{"formula": "monoclinic Al3Cu2AgO6", "sg": "C2/m, #12", "case": "-1.5% biaxial strain in the (001) plane", "xc": "PBEsol", "distance from aluminum to the furthest atom in its first coordination sphere [Å]": 1.959, "ε⊥ (normal to the (001) plane) [%]": 1.668}
{"formula": "WMoTe4", "sg": "P-6m2", "xc": "PET-MAD-S 1.6+D3(BJ) (machine-learned potential)", "G_VRH [GPa]": 20.95, "E_Hill [GPa]": 52.45, "single-crystal elastic constant C11 [GPa]": 119.2, "single-crystal elastic constant C12 [GPa]": 25.80, "single-crystal elastic constant C13 [GPa]": 9.50, "single-crystal elastic constant C33 [GPa]": 39.15}
{"formula": "w-BN", "sg": "P63mc", "case": "+1.5% biaxial strain in the (0001) plane, other dimensions held", "xc": "PBE", "direction-averaged hole mass mh (harmonic mean) [m_e]": 0.702, "strain energy [meV atom⁻¹]": 8.330, "average in-plane stress (σxx + σyy)/2 (tensile > 0) [GPa]": 14.64}
{"formula": "orthorhombic Nb2AlScO8", "sg": "C222, #21", "case": "+2.4% biaxial strain in the (010) plane", "xc": "PET-OMat-S (machine-learned potential)", "strain energy [meV atom⁻¹]": 12.86, "average in-plane stress (σxx + σyy)/2 (tensile > 0) [GPa]": 6.560}
{"formula": "tetragonal Al2PtNb", "sg": "I-4m2, #119", "xc": "MACE-MPA-0 (machine-learned potential)", "mean atomic volume [A^3/atom]": 16}
{"formula": "WTe2", "case": "sheet, +0.8% uniaxial strain in its plane, at right angles to a shortest lattice vector", "xc": "PBEsol", "nearest-neighbor distance averaged over all atoms [Å]": 2.708, "distance between the outermost atomic planes [Å]": 3.612, "minimum first-shell distance around W [Å]": 2.708, "distance from tungsten to the furthest atom in its first coordination sphere [Å]": 2.714, "resulting in-plane strain in the transverse direction [%]": -0.114}
{"formula": "cuprite copper(I) oxide", "case": "+2.4% biaxial strain in the (110) plane, other dimensions held", "xc": "PBE0", "calculated band-gap energy [eV]": 2.7, "expt.": "unstrained Cu2O (cuprite, Pn-3m): band gap = 2.0 eV"}
{"formula": "monoclinic Mg8YCs", "sg": "C2/m, #12", "xc": "PET-OMat-S (machine-learned potential)", "remark": "without LO-TO splitting", "top zone-centre optical mode [cm⁻¹]": 255}
{"formula": "trigonal ordered Mg0.5Zn0.5O", "sg": "P3m1, #156", "case": "P3m1 order with 17% unlike pairs", "xc": "rigid-ion Morse (force field)", "mean atomic volume [A^3/atom]": 12}
{"formula": "orthorhombic Hf2PbBaO6", "sg": "Pmm2, #25", "case": "+1.6% uniaxial strain along [001]", "xc": "PBE", "strain energy [meV atom⁻¹]": 2.178, "uniaxial stress σ (positive in tension) [GPa]": 2.889}
{"formula": "hexagonal Ga2AsCl", "sg": "P-6m2, #187", "xc": "LDA", "mean atomic volume [A^3/atom]": 27}
{"formula": "Ta4VN5", "sg": "P-6m2", "case": "-0.8% biaxial strain in the (0001) plane", "xc": "PBEsol", "mean atomic volume [A^3/atom]": 10}
{"formula": "WC-type molybdenum phosphide", "xc": "vdW-DF-C09", "mean atomic volume [A^3/atom]": 14, "expt.": "volume = 14.35 Å³/atom (diffraction)"}
{"formula": "orthorhombic CuAl", "sg": "Pmmn, #59", "case": "+2.4% biaxial strain in the (010) plane", "xc": "PBE", "remark": "doubtful", "strain energy [meV atom⁻¹]": 7.207}
{"formula": "tetragonal SnMgSeTe", "sg": "P4/mmm, #123", "case": "+0.75% uniaxial strain along [110]", "xc": "PBE", "length of lattice vector a [Å]": 4.239, "unit-cell parameter c [Å]": 6.102, "mass per unit volume [g/cm^3]": 5.295, "nearest-neighbor distance averaged over all atoms [Å]": 2.984, "minimum first-shell distance around Mg [Å]": 2.984, "distance from magnesium to the furthest atom in its first coordination sphere [Å]": 3.051}
{"formula": "cubic Ni6PtMn", "sg": "Fm-3m, #225", "case": "+1.5% uniaxial strain along [001]", "xc": "PBEsol", "remark": "doubtful", "spin polarisation near the Fermi level [%]": -47.29}